Computed values

Compound, Space group, Functional, Remark, Net moment [μB per atom], measured
InSb31O48, P1, r²SCANh, -, 0.00, -
tetragonal Al2HgTe4, I-42m, r²SCAN, -, 0.00, -
tetragonal O3TeZr2, P4/nmm, r²SCAN+rVV10, -, 0.00, -
cubic Gd2Mo2O7, Fd-3m, r²SCAN, the magnetic order is undecided, 1.64, "saturation moment per atom = 1.436 μB (cubic pyrochlore, powder, 2.5 K, magnetisation)"